First-principles data

| Compound | Symmetry | Case | measured | Method | Resistivity from phonons at 300 K (in the basal plane) [μΩ cm] | Resistivity from phonons at 300 K (along c) [μΩ cm] | Electron-phonon coupling constant λ | Electrons' mean free path at 300 K [nm] |
|---|---|---|---|---|---|---|---|---|
| AlCTi2 MAX phase | - | at 10 GPa | AlCTi2 (P63/mmc) at ambient pressure: resistivity 22.6 μΩ cm (298 K, electrical conductivity) | DFT-PBEsol | 7.354 | 27.24 | 0.147 | 17.17 |
| cubic Laves phase HfW2 | - | +1% uniaxial strain along [111] | - | DFT-PBEsol | 11.05 | 11.19 | 0.211 | 15.14 |
| AuGa2 | Fm-3m | +1.5% biaxial strain in the (001) plane | unstrained AuGa2 (Fm-3m): resistivity 13 μΩ cm (295 K, quoted from Jan et al.); unstrained AuGa2 (fluorite, Fm-3m): electron–phonon coupling constant 0.442 (single crystal, by McMillan's formula, from measured Tc, assuming mu* = 0.1) | DFT-PBEsol | 9.469 | 10.37 | 0.525 | 11.18 |
| fcc Pd | - | +2.4% uniaxial strain along [001] | unstrained Pd (Fm-3m): resistivity 10.8 μΩ cm (bulk value) | DFT (r2SCAN) | 10.10 | 9.809 | 0.416 | 7.334 |